Within r2SCAN+rVV10, CsSiBr₃ (space group P2₁/m) is found to have a formation energy of -1.13 eV per atom.
Within r²SCAN, AcH3 (space group P63/m) is found to have a volume of 18.2 Å³ per atom.
Within derived from perturbation theory for the dielectric response (r2SCAN), RbTlSb₂Te₄ (space group R3̄m) is found to have a largest principal refractive index of 4.56 and a mean Born charge of Sb of 6.14 e.
Within HSE06 with spin-orbit coupling, TiOI₂ (space group Imm2) is found to have a computed band gap of 1.11 eV.
Within r2SCAN+rVV10, Pb₂SeI₂ (space group R3̄m) (remark: without LO-TO splitting) is found to have a highest zone-center phonon of 136 cm⁻¹.
BeCN₂ (space group Pc) was studied in r²SCAN, where its volume equals 9.3 Å³ per atom.
potassium tellurate(IV) (space group R3) was studied in r2SCAN+rVV10, where its volume equals 20.2 Å³ per atom. When K2TeO3 (P-3) is measured, the volume is 20.11 Å³/atom (diffraction).
Within linear response in PBEsol, Sc₂Tc₃Ru (space group R3̄m) is found to have an electron-phonon coupling λ of 0.89.
Within r²SCAN, Cs2Bi2O5 (space group P4/mmm) is found to have a magnetic moment of 0.00 μB per atom.
Gd₂SnO₂Cl₄ (space group P4mm) was studied in r2SCAN+rVV10, where its volume equals 22.0 Å³ per atom.
ScNiPH (space group P3m1) was studied in r²SCAN, where its formation energy equals -1.00 eV per atom.
RbBi (space group Pmma) was studied in r²SCAN, where its share of sunlight that a flat surface absorbs equals 62 %, its plasmonic quality −ε1/ε2 at 1550 nm equals 0.00, its reflectance at 1550 nm equals 25 %, its contrast of the reflectance between polarisations at 1550 nm equals 32 points and its ratio of the second-greatest to the greatest of the three principal plasma energies equals 0.69.
Within r2SCAN+rVV10, PdAsS (space group P2₁3) is found to have a field gradient Vzz at As of 14.52 10²¹ V/m², an asymmetry η of the gradient at As of 0.00, a quadrupole resonance frequency of ⁷⁵As of 54.6 MHz and a quadrupole coupling of ⁷⁵As of 109.2 MHz.
Within r²SCAN, RbNbB₂O₆ (space group Cc) is found to have a static dielectric constant of 10.7.
ordered ZnSn₀.₅Ge₀.₅As₂ (space group I4̄) was studied in r²SCAN, where its volume equals 23.9 Å³ per atom.
lead diformate (space group Imm2) was studied in HSE06, on the structure from r2SCAN, of the electrons alone, at long wavelengths, where its refractive index in HSE06 equals 1.758 and its birefringence in HSE06 equals 0.307.
ZrTa2Tc2Os (space group Pmma) was studied in r²SCAN, where its magnetic moment equals 0.00 μB per atom.
chalcopyrite lithium indium disulfide was studied in G₀W₀@r2SCAN (with r2SCAN's spin-orbit coupling added), where its computed least direct gap by G0W0 with spin-orbit coupling equals 3.84 eV and its computed excess of the least direct gap over the band gap by G0W0 with spin-orbit coupling equals 0.00 eV.
PaWBeB (space group P2₁2₁2₁) was studied in PBEsol, from the Fermi surface, where its mean plasma frequency equals 1.87 eV.
alpha-Na2S2 (space group P-62m) (temperature: 300) was studied in Boltzmann equation in PET-MAD (on a structure that the potential relaxed and DFT didn't), where its free path beyond which half of the heat is carried at 300 K by the Boltzmann equation in a learned potential equals 9.5 nm.
Sb2O3 (space group Pnma) was studied in HSE06, where its magnetic moment equals 0.00 μB per atom.
NaGaO2 (space group Pna21) was studied in r²SCAN, where its computed band gap equals 3.56 eV.
Within PBEsol, LiMgPdZn (space group F4̄3m) is found to have a magnetic moment of 0.00 μB per atom.
Within r²SCAN, CuAl3As2Se2 (space group P-4m2) is found to have a density of 4.22 g/cm³, an energy above competing phases of 10 meV/atom and a cohesive energy of 3.86 eV/atom.